{"compound": "α-cristobalite SiO2(101) with 4.9 single silanols per nm²", "system": "reaction O-H* + BBr3 → O-BBr2* + HBr (first ligand exchange), 1.63 nm² cell", "method": "r²SCAN+rVV10", "zero-point correction to the activation barrier (from the adsorbed state) [eV]": -0.08, "zero-point correction to the transition-state energy (relative to the separated reactants) [eV]": -0.04, "zero-point correction to the adsorption energy before reaction [eV]": 0.03, "zero-point correction to the reaction energy (from the separated reactants to the separated products) [eV]": -0.12}
{"compound": "hydroxylated α-Al2O3(1-102) surface with 4.1 terminal and 4.1 bridging OH groups per nm²", "system": "band of the O-H stretch of OH bonded to Al (5 modes per cell), supercell cross-section 1.2 nm²", "method": "DFT (PBEsol)", "mean length of the stretching bonds [Å]": 0.969}
{"compound": "ZrO2 (Pca2₁) doped with Ti at 12.5% of the cation sublattice", "system": "(111) film, equibiaxial strain +2%, one SQS realization, cell contents Zr28Ti4O64", "method": "r²SCAN+rVV10", "remark": "not checked against measurements; the polar phase is strongly distorted", "lattice constant a [Å]": 5.336, "lattice constant b [Å]": 5.049, "lattice constant c [Å]": 5.083}
{"compound": "low-density a-InGaZnO4 (ρ = 4.75 g/cm³)", "system": "In atom (neighbours O at 2.01, 2.05, 2.09 and 2.10 Å; nearest metal In at 3.22 Å; 2.15 Å from the defect) at an O vacancy (charge +2; the missing O was bonded to 2 In and 1 Ga; nearest metals In at 2.1 Å, In at 2.3 Å, Ga at 2.7 Å, Ga at 3.3 Å and Ga at 3.9 Å)", "method": "LAK on r²SCAN geometries", "remark": "such values missed their lab check, which had only other elements; a learned potential made the glass", "quadrupole coupling C_Q of ¹¹⁵In [MHz]": 228, "field-gradient asymmetry η": 0.72}
{"compound": "Σ25 (430)[001] symmetric tilt grain boundary in diamond-cubic Si", "method": "DFT (r2SCAN)", "remark": "not checked against measurements", "work of cleaving the perfect crystal on the boundary's planes [J/m²]": 3.39}
{"compound": "gas-phase reaction W(OMe)6 → WH(OMe)5 + HCHO", "method": "transition-state theory on r²SCAN-D4//PBE0-D3(BJ)", "remark": "not checked against measurements", "log10 of the high-pressure rate constant in s⁻¹ (200 °C)": -12.2, "log10 of the high-pressure rate constant in s⁻¹ (300 °C)": -7.7, "log10 of the high-pressure rate constant in s⁻¹ (400 °C)": -4.6}
{"compound": "IrSi(011) slab", "space_group": "Pnma, No. 62", "system": "outer planes as cut: Ir2/Si2/Si2/Ir2 at depths of 0.0/0.8/1.9/2.7 Å, axes: 5.6 × 3.3 × 6.3 Å", "method": "r²SCAN+rVV10//rev-vdW-DF2", "remark": "not checked against measurements", "work function [eV]": 4.76, "expt.": "IrSi (Pnma): work function = 5.08 eV (photoemission in UHV)"}
{"compound": "the bcc Mo(110) / about 7 Å of melt-quenched MoO2 / fcc Cu(111) junction", "system": "the lowest in energy of 3 small samples, listed from the bottom up, matched at 11:14 surface cells, strained by up to 1.7%, each crystal's close-packed rows turned from the last one's by 4°", "method": "DFT (r2SCAN)", "remark": "a learned potential made the glass; the film has reacted with the leads", "mean Bader charge of the interlayer's O atoms [e]": -1.12, "mean Bader charge of the interlayer's Mo atoms [e]": 1.67}
{"compound": "AlN:Mg,Ta (4.17 and 2.08 cat%, respectively), layered hexagonal structure with the layers fixed flat", "system": "0 GPa, Al45Mg2TaN48 quasirandom supercell, single configuration", "method": "DFT (r2SCAN)", "remark": "not checked against measurements", "energy relative to the wurtzite phase [meV per formula unit]": 194.8}
{"compound": "an isolated pair of neutral Ga atoms", "system": "lowest electronic state found, head-on collision, by centre-of-mass energy", "method": "scalar-relativistic LDA", "remark": "not checked against measurements", "distance of closest approach (at 1000 eV) [Å]": 0.567, "distance of closest approach (at 3000 eV) [Å]": 0.3959}
{"compound": "MgO", "system": "Li_Mg-V_Mg pair, most favourable atomic arrangement for each defect charge", "method": "HSEsol", "remark": "the pair may not be bound; not checked against measurements", "transition level above valence band (-1/-2) [eV]": 1.29, "pressure coefficient of the transition level's height above the valence band (-1/-2) [meV/GPa]": 15, "pressure coefficient of the transition level's depth below the conduction band (-1/-2) [meV/GPa]": 48}
{"compound": "4H-SiC", "system": "Al_Si-C_i pair, 4H polytype, charge -1, Cs symmetry, local vibrational mode: the 2nd highest of 2, in a phonon gap", "method": "DFT (r2SCAN)", "remark": "its lab check passed, but had no case like this", "harmonic wavenumber [cm-1]": 661, "harmonic wavenumber (¹³C in place of ¹²C at the defect's C) [cm-1]": 657}
{"compound": "N at the coincidence interface of Ir(111) with Ti-terminated TiN(111)", "system": "one solute atom per 1.02 nm², matched at 16:13 surface cells, rotated by 13.9°, TiN strained by 0.8% and 0.8%", "method": "DFT (PBEsol)", "remark": "the same calculation in r2SCAN missed its lab check; an idealized interface, with no sites tried inside the TiN; the conductor would break within itself first", "Rice-Wang change in the work of separation per solute atom (negative if embrittling) (solute on the Ir fracture surface) [eV]": -0.46}
{"compound": "clean AlN(10-10)", "system": "N atom (in C2H6N; bonded to 2 C, and to Al of the surface) of the adsorbed product of the step Hf(NMe2)4 → Hf(NMe2)3* + NMe2*, adsorbed at an areal density of 1.08/nm²", "method": "HSE06 ΔSCF on r²SCAN+rVV10 geometries", "remark": "not checked against measurements; the product may have lower forms", "core-level N 1s binding-energy shift (relative to N bonded to 2 C and Hf in gaseous Hf(NMe2)4) [eV]": -0.29}
{"compound": "gas-phase dissociation AlMe3(NMe3) → AlMe3 + NMe3", "method": "B2GP-PLYP-D3(BJ)//ωB97X-D3(BJ)", "remark": "not checked against measurements", "bond dissociation energy at 0 K [eV]": 1.19}
{"compound": "the Al adatom on Al/Ni-terminated CsCl-type NiAl(110)", "system": "ideal cut", "method": "PBEsol + transition-state theory with r²SCAN vibrations", "remark": "the same calculation in r2SCAN missed its lab check on pure metals' adatoms", "log10 of the defect's own diffusion coefficient in cm²/s at 300 °C (across [001])": -7.7, "log10 of the surface mass-transport diffusivity δD in cm³/s at 100 °C (across [001], stoichiometric crystal)": -33.4, "log10 of the surface mass-transport diffusivity δD in cm³/s at 300 °C (across [001], stoichiometric crystal)": -25.1, "log10 of the surface mass-transport diffusivity δD in cm³/s at 400 °C (across [001], stoichiometric crystal)": -22.8}